r2SCAN+rVV10 gives rhombohedral Ge₂S₃ [R3̄m] a volume of 19.2 Å³ per atom.

SevenNet-0 (machine-learned potential) predicts that rhombohedral Zr₂V₂W₃ [R3̄m] has an elastic constant C44 of 20.12 GPa, a Poisson's ratio (Hill average) of 0.443, a longitudinal speed of sound in a polycrystal of 4.378 km/s, a transverse speed of sound in a polycrystal of 1.399 km/s and an elastic Debye temperature of 184.7 K.

optB86b-vdW gives Nb3WSn2 [Amm2] (remark: doubtful: it includes the strain energy of another functional's geometry) a formation energy of -0.04 eV per atom.

DFT-PBEsol gives orthorhombic ordered ZrIn₀.₅Al₀.₅ [Cmmm] a formation energy of -0.40 eV per atom.

PET-OMAD-S (machine-learned potential) predicts that rhombohedral Ge₈Si₇C [R3m] has a bulk modulus of 81 GPa.

MACE-MPA-0 (machine-learned potential) predicts that Mg10GdY [C2/m] has a shear modulus (Hill average) of 19.14 GPa, a Young's modulus (Hill average) of 49.39 GPa, a highest zone-centre vibration of the computed cell of 218.0 cm⁻¹, an energy of mixing from Mg5Y and Mg5Gd in the Cmmm structure of -0.290 meV/atom, a Poisson's ratio (Hill average) of 0.290 and a longitudinal speed of sound in a polycrystal of 4.869 km/s.

DFT-HSE06 gives cubic ZrFeIrIn [F4̄3m] a volume of 16.2 Å³ per atom.

r2SCAN+SOC gives Rb2PbCl6 [Fm-3m] a volume of 30.3 Å³ per atom. Experiment gives it a volume of 29.43 Å³/atom (diffraction).

DFT-PBEsol predicts that Ta3Pt [Pm-3n] has a density of states within about 0.2 eV of the Fermi level of 1.228 states/eV per atom, a shear modulus (Hill average) of 104.2 GPa, a Young's modulus (Hill average) of 273.6 GPa, an elastic constant C11 of 466.8 GPa, an elastic constant C12 of 133.0 GPa and an elastic constant C44 of 75.28 GPa.

MACE-MPA-0 (machine-learned potential) gives cubic YNbAl₄ [F4̄3m] a lowest optical phonon at the zone centre (negative if imaginary) of 114.6 cm⁻¹.

rVV10 gives Zr2SSe3 [P-3m1] an elastic constant C13 of 11.26 GPa, an elastic constant C33 of 43.11 GPa, an elastic constant C44 of 10.68 GPa and a Poisson's ratio (Hill average) of 0.238.

DFT-PBEsol gives LuYInGa [P4mm] a formation energy of -0.54 eV per atom.